First-principles data

When CaMg₂Sb₂ (#164) (pressure: 4 GPa) is calculated with DFT (PBEsol), the polycrystalline shear modulus in the Voigt-Reuss-Hill approximation is 31.73 GPa, the VRH Young's modulus is 80.63 GPa, the single-crystal elastic constant C11 is 103.2 GPa, the single-crystal elastic constant C12 is 43.49 GPa and the single-crystal elastic constant C13 is 37.29 GPa.
When Co₆ZnGaSi₄ (#191) is calculated with PET-OMat-S (machine-learned potential), the polycrystalline shear modulus in the Voigt-Reuss-Hill approximation is 103.2 GPa, the VRH Young's modulus is 256.1 GPa, the single-crystal elastic constant C11 is 286.0 GPa, the single-crystal elastic constant C12 is 89.52 GPa, the single-crystal elastic constant C13 is 99.17 GPa and the single-crystal elastic constant C33 is 338.7 GPa.
We ran PET-OMAD-S (machine-learned potential) on TaWN (#129) and found that its polycrystalline shear modulus in the Voigt-Reuss-Hill approximation is 162.5 GPa, its VRH Young's modulus is 417.1 GPa, its single-crystal elastic constant C11 is 487.1 GPa, its single-crystal elastic constant C12 is 295.0 GPa, its single-crystal elastic constant C13 is 190.3 GPa and its single-crystal elastic constant C33 is 561.9 GPa.
We ran PET-OMAD-S (machine-learned potential) on NiPdIn2 (P4/mmm) and found that its polycrystalline shear modulus in the Voigt-Reuss-Hill approximation is 36.31 GPa, its VRH Young's modulus is 99.60 GPa, its maximum zone-centre vibrational frequency of the computational cell is 207.1 cm⁻¹, its excess enthalpy over a mechanical mixture of Pm-3m PdIn and Pm-3m NiIn is 24.57 meV/atom, its Poisson's ratio (Hill) is 0.371 and its longitudinal sound velocity v_l (polycrystalline) is 4.184 km/s.
We ran SevenNet-0 (machine-learned potential) on HfSc₃Ir₂ (#42) and found that its polycrystalline shear modulus in the Voigt-Reuss-Hill approximation is 6.24 GPa, its VRH Young's modulus is 18.38 GPa, its Poisson's ratio (Hill) is 0.472, its longitudinal sound velocity v_l (polycrystalline) is 3.504 km/s, its transverse acoustic velocity v_T in polycrystalline form is 0.806 km/s and its θ_D from the mean sound velocity is 100.8 K.
We ran PET-OMat-S+D3(BJ) (machine-learned potential) on LaInSe3 (Pnma) and found that its polycrystalline shear modulus in the Voigt-Reuss-Hill approximation is 19.66 GPa, its VRH Young's modulus is 52.53 GPa, its Poisson's ratio (Hill) is 0.336, its longitudinal sound velocity v_l (polycrystalline) is 3.569 km/s, its transverse acoustic velocity v_T in polycrystalline form is 1.773 km/s and its θ_D from the mean sound velocity is 199.8 K.
When Cd₂Zn₃Se₃TeS (#8) is calculated with DFT (PBEsol), the polycrystalline shear modulus in the Voigt-Reuss-Hill approximation is 22.20 GPa, the VRH Young's modulus is 58.95 GPa, the Poisson's ratio (Hill) is 0.328, the longitudinal sound velocity v_l (polycrystalline) is 3.977 km/s and the transverse acoustic velocity v_T in polycrystalline form is 2.013 km/s.
When LaYMo2B2N2 (P4mm) is calculated with PET-OMat-S (machine-learned potential), the polycrystalline shear modulus in the Voigt-Reuss-Hill approximation is 74.62 GPa, the VRH Young's modulus is 195.2 GPa, the single-crystal elastic constant C11 is 237.2 GPa, the single-crystal elastic constant C12 is 190.4 GPa, the single-crystal elastic constant C13 is 79.87 GPa and the single-crystal elastic constant C33 is 352.3 GPa.
When CaLa₂Al₂ (#65) is calculated with PET-MAD-S 1.6 (machine-learned potential), the polycrystalline shear modulus in the Voigt-Reuss-Hill approximation is 15.06 GPa, the VRH Young's modulus is 38.53 GPa, the Poisson's ratio (Hill) is 0.279, the longitudinal sound velocity v_l (polycrystalline) is 3.540 km/s, the transverse acoustic velocity v_T in polycrystalline form is 1.960 km/s and the θ_D from the mean sound velocity is 205.9 K.
We ran SevenNet-l3i5+D3(BJ) (machine-learned potential) on La₃H₂FCl₆ (#8) and found that its polycrystalline shear modulus in the Voigt-Reuss-Hill approximation is 15.04 GPa, its VRH Young's modulus is 39.09 GPa, its maximum zone-centre vibrational frequency of the computational cell is 1326 cm⁻¹, its excess enthalpy over a mechanical mixture of R3m LaHCl₂ and R3m LaFCl₂ is -0.856 meV/atom and its Poisson's ratio (Hill) is 0.299.
When Pd₅Zn (#189) is calculated with PET-MAD-S 1.6 (machine-learned potential), the polycrystalline shear modulus in the Voigt-Reuss-Hill approximation is 36.36 GPa, the VRH Young's modulus is 101.6 GPa, the single-crystal elastic constant C11 is 217.2 GPa, the single-crystal elastic constant C12 is 156.4 GPa, the single-crystal elastic constant C13 is 119.4 GPa and the single-crystal elastic constant C33 is 254.5 GPa.
When Lu₅ScWO₁₂ (#1) is calculated with PET-OMAD-S (machine-learned potential), the polycrystalline shear modulus in the Voigt-Reuss-Hill approximation is 54.48 GPa, the VRH Young's modulus is 142.1 GPa, the Poisson's ratio (Hill) is 0.304, the longitudinal sound velocity v_l (polycrystalline) is 4.640 km/s, the transverse acoustic velocity v_T in polycrystalline form is 2.463 km/s and the θ_D from the mean sound velocity is 352.1 K.
When Cd₂MgCaSe₄ (#10) is calculated with PET-MAD-S 1.6+D3(BJ) (machine-learned potential), the polycrystalline shear modulus in the Voigt-Reuss-Hill approximation is 33.59 GPa, the VRH Young's modulus is 86.01 GPa, the Poisson's ratio (Hill) is 0.280, the longitudinal sound velocity v_l (polycrystalline) is 4.458 km/s, the transverse acoustic velocity v_T in polycrystalline form is 2.463 km/s and the θ_D from the mean sound velocity is 288.6 K.
When YScCS (#186) is calculated with PET-MAD-S 1.6 (machine-learned potential), the polycrystalline shear modulus in the Voigt-Reuss-Hill approximation is 80.91 GPa, the VRH Young's modulus is 193.4 GPa, the single-crystal elastic constant C11 is 209.3 GPa, the single-crystal elastic constant C12 is 54.06 GPa, the single-crystal elastic constant C13 is 46.15 GPa and the single-crystal elastic constant C33 is 243.0 GPa.
When ZnCd2Al2Se6 (P1) is calculated with SevenNet-0 (machine-learned potential), the polycrystalline shear modulus in the Voigt-Reuss-Hill approximation is 15.06 GPa, the VRH Young's modulus is 38.25 GPa, the maximum zone-centre vibrational frequency of the computational cell is 324.5 cm⁻¹, the excess enthalpy over a mechanical mixture of R3 Zn₃Al₂Se₆ and R3 Cd₃Al₂Se₆ is 1.458 meV/atom, the Poisson's ratio (Hill) is 0.270 and the longitudinal sound velocity v_l (polycrystalline) is 3.248 km/s.
We ran PET-OMat-S (machine-learned potential) on Co₂InGe₂ (#164) and found that its polycrystalline shear modulus in the Voigt-Reuss-Hill approximation is 33.68 GPa, its VRH Young's modulus is 92.03 GPa, its single-crystal elastic constant C11 is 142.8 GPa, its single-crystal elastic constant C12 is 84.36 GPa, its single-crystal elastic constant C13 is 74.71 GPa and its single-crystal elastic constant C33 is 333.9 GPa.
We ran PET-OMAD-S (machine-learned potential) on B₅P₂As₂Sb (#44) and found that its polycrystalline shear modulus in the Voigt-Reuss-Hill approximation is 106.6 GPa, its VRH Young's modulus is 253.9 GPa, its Poisson's ratio (Hill) is 0.191, its Vickers hardness predicted by an empirical model is 16.09 GPa, its longitudinal sound velocity v_l (polycrystalline) is 7.649 km/s and its transverse acoustic velocity v_T in polycrystalline form is 4.726 km/s.
We ran DFT (PBEsol) on Sn4GeS5 (R-3m) and found that its polycrystalline shear modulus in the Voigt-Reuss-Hill approximation is 36.05 GPa, its VRH Young's modulus is 90.83 GPa, its single-crystal elastic constant C11 is 108.0 GPa, its single-crystal elastic constant C12 is 30.52 GPa, its single-crystal elastic constant C13 is 49.36 GPa and its single-crystal elastic constant C33 is 93.06 GPa.
We ran EAM (force field) on ZrNiCuAl (#187) and found that its polycrystalline shear modulus in the Voigt-Reuss-Hill approximation is 24.78 GPa, its VRH Young's modulus is 68.97 GPa, its total energy with respect to the F-43m structure is 82.36 meV/atom, its Poisson's ratio (Hill) is 0.392, its longitudinal sound velocity v_l (polycrystalline) is 4.650 km/s and its transverse acoustic velocity v_T in polycrystalline form is 1.962 km/s.
We ran DFT (PBEsol) on ordered In₀.₈Ga₀.₂As (#82) and found that its polycrystalline shear modulus in the Voigt-Reuss-Hill approximation is 28.74 GPa, its VRH Young's modulus is 73.99 GPa, its single-crystal elastic constant C11 is 90.01 GPa, its single-crystal elastic constant C12 is 38.35 GPa, its single-crystal elastic constant C13 is 45.26 GPa and its single-crystal elastic constant C33 is 83.62 GPa.
When SrZrAg2 (P4/mmm) is calculated with PET-OMat-S (machine-learned potential), the polycrystalline shear modulus in the Voigt-Reuss-Hill approximation is 21.50 GPa, the VRH Young's modulus is 56.87 GPa, the single-crystal elastic constant C11 is 71.44 GPa, the single-crystal elastic constant C12 is 46.70 GPa, the single-crystal elastic constant C13 is 37.76 GPa and the single-crystal elastic constant C33 is 93.79 GPa.
When Sc₂B₃C (#44) is calculated with PET-OMAD-S (machine-learned potential), the polycrystalline shear modulus in the Voigt-Reuss-Hill approximation is 203.7 GPa, the VRH Young's modulus is 456.3 GPa, the Poisson's ratio (Hill) is 0.120, the longitudinal sound velocity v_l (polycrystalline) is 10.84 km/s, the transverse acoustic velocity v_T in polycrystalline form is 7.119 km/s and the θ_D from the mean sound velocity is 1106 K.
We ran MACE-MPA-0 (machine-learned potential) on Ti₃W₃Ge₂Si (#189) and found that its polycrystalline shear modulus in the Voigt-Reuss-Hill approximation is 90.37 GPa, its VRH Young's modulus is 236.2 GPa, its single-crystal elastic constant C11 is 316.1 GPa, its single-crystal elastic constant C12 is 152.7 GPa, its single-crystal elastic constant C13 is 145.9 GPa and its single-crystal elastic constant C33 is 310.6 GPa.
We ran DFT (PBEsol) on scheelite-type PbMoO₄ and found that its polycrystalline shear modulus in the Voigt-Reuss-Hill approximation is 26.71 GPa, its VRH Young's modulus is 71.62 GPa, its single-crystal elastic constant C11 is 114.0 GPa, its single-crystal elastic constant C12 is 70.06 GPa, its single-crystal elastic constant C13 is 54.02 GPa and its single-crystal elastic constant C33 is 96.28 GPa. When it is measured, the shear modulus is 25.05 GPa (298 K, Hill average from single-crystal elastic constants, ultrasonic pulse), the Young's modulus is 66 GPa, the C11 is 107.2 GPa (single crystal), the C12 is 68 GPa (ultrasound velocities), the C13 is 52.8 GPa (single crystal) and the C33 is 91.7 GPa (experiment of Coquin 1971).
When Hf2Se4I3Br (P1) is calculated with MACE-MPA-0+D3(BJ) (machine-learned potential), the polycrystalline shear modulus in the Voigt-Reuss-Hill approximation is 15.10 GPa, the VRH Young's modulus is 37.84 GPa, the maximum zone-centre vibrational frequency of the computational cell is 289.1 cm⁻¹, the excess enthalpy over a mechanical mixture of C2/m HfSe₂I₂ and C2/m HfSe₂Br₂ is 4.402 meV/atom and the Poisson's ratio (Hill) is 0.253.
When Ag₂SnSeSTe (#9) is calculated with DFT (PBEsol), the polycrystalline shear modulus in the Voigt-Reuss-Hill approximation is 12.95 GPa, the VRH Young's modulus is 35.79 GPa, the maximum zone-centre vibrational frequency of the computational cell is 329.3 cm⁻¹, the excess enthalpy over a mechanical mixture of Cmc21 Ag₂SnSe₂Te and Cmc21 Ag₂SnS₂Te is -1.078 meV/atom, the Poisson's ratio (Hill) is 0.382 and the longitudinal sound velocity v_l (polycrystalline) is 3.420 km/s.
We ran DFT (PBEsol) on Sr₂F₂ClBr (#99) and found that its polycrystalline shear modulus in the Voigt-Reuss-Hill approximation is 23.73 GPa, its VRH Young's modulus is 61.13 GPa, its single-crystal elastic constant C11 is 88.53 GPa, its single-crystal elastic constant C12 is 28.11 GPa and its single-crystal elastic constant C13 is 37.95 GPa.
When TaNbAu₃ (#63) is calculated with PET-OMAD-S (machine-learned potential), the polycrystalline shear modulus in the Voigt-Reuss-Hill approximation is 56.43 GPa, the VRH Young's modulus is 153.2 GPa, the maximum zone-centre vibrational frequency of the computational cell is 191.4 cm⁻¹, the excess enthalpy over a mechanical mixture of I4/mmm Nb₂Au₃ and I4/mmm Ta₂Au₃ is -3.426 meV/atom, the Poisson's ratio (Hill) is 0.358 and the longitudinal sound velocity v_l (polycrystalline) is 3.879 km/s.
When HgZnSSe (#186) is calculated with Stillinger-Weber (force field), the polycrystalline shear modulus in the Voigt-Reuss-Hill approximation is 28.29 GPa, the VRH Young's modulus is 74.88 GPa, the single-crystal elastic constant C11 is 109.7 GPa, the single-crystal elastic constant C12 is 52.46 GPa, the single-crystal elastic constant C13 is 48.56 GPa and the single-crystal elastic constant C33 is 117.1 GPa.
We ran DFT (PBEsol) on ordered InAs₀.₄Sb₀.₆ (#160) and found that its polycrystalline shear modulus in the Voigt-Reuss-Hill approximation is 21.22 GPa, its VRH Young's modulus is 55.27 GPa, its single-crystal elastic constant C11 is 78.37 GPa, its single-crystal elastic constant C12 is 33.40 GPa, its single-crystal elastic constant C13 is 27.86 GPa and its single-crystal elastic constant C33 is 84.88 GPa.
We ran PET-MAD-S 1.6 (machine-learned potential) on TaRuCu (#107) and found that its polycrystalline shear modulus in the Voigt-Reuss-Hill approximation is 68.85 GPa, its VRH Young's modulus is 185.1 GPa, its single-crystal elastic constant C11 is 245.2 GPa, its single-crystal elastic constant C12 is 205.7 GPa, its single-crystal elastic constant C13 is 148.2 GPa and its single-crystal elastic constant C33 is 284.8 GPa.
When WRuN2 (P3m1) is calculated with PET-MAD-S 1.6 (machine-learned potential) (remark: doubtful: it relaxed to a cell whose proportions differ from the given one's by over 8%), the polycrystalline shear modulus in the Voigt-Reuss-Hill approximation is 53.61 GPa, the VRH Young's modulus is 150.8 GPa, the single-crystal elastic constant C11 is 299.9 GPa, the single-crystal elastic constant C12 is 221.1 GPa, the single-crystal elastic constant C13 is 236.8 GPa and the single-crystal elastic constant C33 is 511.1 GPa.